First-principles data

* In9As8N in P1: DFT-r2SCAN ΔE<sub>f</sub> -0.30 eV atom⁻¹
* monoclinic Mn<sub>2</sub>Na<sub>4</sub>Si<sub>3</sub>O<sub>10</sub> in C2/c: r2SCAN+U ΔE<sub>f</sub> -2.60 eV atom⁻¹
* orthorhombic BiSc<sub>5</sub>Te<sub>4</sub> (bismuth scandium telluride) in Immm: DFT-r2SCAN ΔE<sub>f</sub> -1.19 eV atom⁻¹
* La7Ir5 in C2/m: r2SCAN+rVV10 ΔE<sub>f</sub> -0.67 eV atom⁻¹
* LaCO in C2/m: DFT-r2SCAN ΔE<sub>f</sub> -2.13 eV atom⁻¹; vs experiment: formation enthalpy = -1339 kJ/mol for La2O2C2 (CO equilibrium pressure over La2O3 + C)
* CdIn2GeP4 in I-42m: HSE06+D3 ΔE<sub>f</sub> -0.21 eV atom⁻¹
* monoclinic V<sub>15</sub>FeC<sub>8</sub> (vanadium iron carbide) in Cm: DFT-r2SCAN ΔE<sub>f</sub> -0.50 eV atom⁻¹
* Sr11GeV24O72 in Pm: DFT-r2SCAN ΔE<sub>f</sub> -2.77 eV atom⁻¹
* monoclinic Ni<sub>8</sub>CrRh<sub>15</sub>O<sub>32</sub> (nickel chromium rhodium oxide) in Cm: r2SCAN+U ΔE<sub>f</sub> -1.07 eV atom⁻¹
* YCuIn in P-62m: DFT-r2SCAN ΔE<sub>f</sub> -0.50 eV atom⁻¹
* SrIrO3 in Cmcm: DFT-r2SCAN ΔE<sub>f</sub> -1.85 eV atom⁻¹
* tetragonal BiSmO<sub>2</sub>Br<sub>2</sub> in P4mm: r2SCAN+rVV10 ΔE<sub>f</sub> -2.27 eV atom⁻¹
* L12 Al<sub>3</sub>Sc: r2SCAN+rVV10 ΔE<sub>f</sub> -0.48 eV atom⁻¹; vs experiment: formation enthalpy = -174 kJ/mol (L12 ordered cubic, 300 K)
* Mg16OSe8S7 in I-42m: r2SCANh ΔE<sub>f</sub> -1.63 eV atom⁻¹
* cubic YBi<sub>3</sub>O<sub>6</sub> (yttrium bismuth oxide) in Pa-3: DFT-r2SCAN ΔE<sub>f</sub> -1.86 eV atom⁻¹
* monoclinic KAsSe<sub>2</sub> in Cc: r2SCAN+rVV10 ΔE<sub>f</sub> -0.71 eV atom⁻¹
* ZnGa2SnO6 in R3: DFT-r2SCAN ΔE<sub>f</sub> -1.87 eV atom⁻¹
* rhombohedral Mg2CdWO6 in R3: DFT-r2SCAN ΔE<sub>f</sub> -2.41 eV atom⁻¹
* Fe2CrAl in Fm-3m, no spin: r2SCAN+rVV10 ΔE<sub>f</sub> 0.13 eV atom⁻¹
* half-Heusler LiMgP in F-43m: DFT-r2SCAN ΔE<sub>f</sub> -0.90 eV atom⁻¹
* Zn3In2F8 in C2/m: DFT-r2SCAN ΔE<sub>f</sub> -2.33 eV atom⁻¹
* YPtZn in Pnma: DFT-r2SCAN ΔE<sub>f</sub> -1.04 eV atom⁻¹
* monoclinic Sc<sub>5</sub>ZrC<sub>4</sub> (scandium zirconium carbide) in C2/m: DFT-r2SCAN ΔE<sub>f</sub> -0.63 eV atom⁻¹
* cubic antiperovskite InMn<sub>3</sub>N: DFT-r2SCAN ΔE<sub>f</sub> -0.34 eV atom⁻¹
* tetragonal Nb<sub>5</sub>S<sub>4</sub> (niobium sulfide) in I4/m: DFT-r2SCAN ΔE<sub>f</sub> -1.02 eV atom⁻¹
* tetragonal Co<sub>5</sub>Al<sub>4</sub>Si (cobalt aluminum silicide) in P4/mmm: DFT-r2SCAN ΔE<sub>f</sub> -0.52 eV atom⁻¹
* triclinic Al<sub>7</sub>W<sub>12</sub>MoO<sub>48</sub> (aluminum tungsten molybdenum oxide) in P1: DFT-r2SCAN ΔE<sub>f</sub> -2.54 eV atom⁻¹
* cubic SrSiF<sub>6</sub> in Fm-3m: r2SCAN+rVV10 ΔE<sub>f</sub> -3.79 eV atom⁻¹
* orthorhombic Y<sub>3</sub>Co<sub>3</sub>Si<sub>7</sub> (yttrium cobalt silicide) in Amm2: DFT-r2SCAN ΔE<sub>f</sub> -0.69 eV atom⁻¹
* tetragonal intermetallic PuNiIn<sub>5</sub> in P4/mmm: DFT-r2SCAN ΔE<sub>f</sub> -0.36 eV atom⁻¹
* tetragonal intermetallic Mn<sub>2</sub>Al in I4/mmm: r2SCAN+rVV10 ΔE<sub>f</sub> -0.20 eV atom⁻¹
* LiDySe2 in R-3m: r2SCAN+rVV10 ΔE<sub>f</sub> -1.96 eV atom⁻¹